{"compound": "ReNa2IBr5", "system": "2D slab", "method": "DFT-PBE", "magnetic moment [μ_B/atom]": 0.33}
{"compound": "TiBr3Cl", "space_group": "#3", "method": "PBE+D3(BJ)", "remark": "doubtful", "CBM effective mass [mₑ]": 2.57}
{"compound": "2H-WS2", "space_group": "P63/mmc", "system": "sheet, 4 layers", "method": "PBE0@PBE", "conduction band minimum below the vacuum level [eV]": 3.45, "observed": "WS2 (R3m): electron affinity = 3.62 eV (film, 1 layer, inverse photoemission with UPS)"}
{"compound": "t-SnBaF4", "method": "PBE+D3(BJ)", "cell parameter a [Å]": 4.403, "length of lattice vector c [Å]": 10.87, "ρ [g/cm3]": 5.232, "average distance from each atom to its closest neighbor [Å]": 2.343, "average interlayer distance d [Å]": 10.87, "observed": "a = 4.36, c = 11.409 Å (tetragonal, powder, precipitated and leached in water, crystallites about 7 by 21 nm, X-ray diffraction), density = 5.15 g/cm³ (tetragonal, X-ray density)"}